crystal  space group  system  theory  remark  result  measured
CeCo2Si2  I4/mmm  Y substituting for Ce, 1 in 5  DFT-PBEsol  -  lattice parameter a 3.874 Å; lattice parameter c 9.706 Å; mean distance between the dopant and its 16 nearest neighbours 3.057 Å; atomic volume change ΔΩ/Ω0 -0.587 %  -
GeSc2Se2Te2  Imm2  (100) surface, 5.7 Å thick film  DFT-PBE  -  E_vac − E_CBM 4.11 eV  -
V  -  (110) slab, about 11 Å thick, with tungsten in place of the outermost vanadium  DFT (LDA)  -  WF 5.29 eV  -
B1 CdS  -  -  RPBE  -  atomic volume 21.6 Å³/atom  CdS (F-43m): volume = 24.81 Å³/atom (diffraction)
Nb3CN2  I4/mmm  -  DFT (LDA)  doubtful: it includes the strain energy of another functional's geometry  heat of formation -1.17 eV/atom  -
SnGeSi2O8  Immm  -  DFT-PBEsol  -  static dielectric constant κ 14.2  -
HfTi2WSi8  Pm  neutral vacant Si site (Va_Si) (site 3 of 8), 24-site supercell, all Δμ = 0 relative to the elemental phases  MACE-MPA-0 (machine-learned potential)  -  E_f 1.17 eV  -
Mo3TlTe3  P63/m  (0001) surface, 6.8 Å thick film  DFT-PBEsol  -  WF 4.32 eV  -
Ta6CN2  P-31m  O dopant on a N site (O_N), 1-in-6 replacement  DFT-PBE  -  density of states N(E) averaged over approximately EF ± 0.4 eV 0.352 states/eV per atom  -
Hf4C3N  R-3m  B dopant on a C site (B_C) (site 2 of 2), 1-in-12 replacement  DFT-r2SCAN  -  density of states N(E) averaged over approximately EF ± 0.4 eV 0.133 states/eV per atom  -
NbMoSe4  Pmma  -  r2SCAN+D3(BJ)-ATM  -  atomic volume 21.5 Å³/atom  -
InSe  -  sheet  DFT-r2SCAN  -  E_vac − E_CBM 4.27 eV  -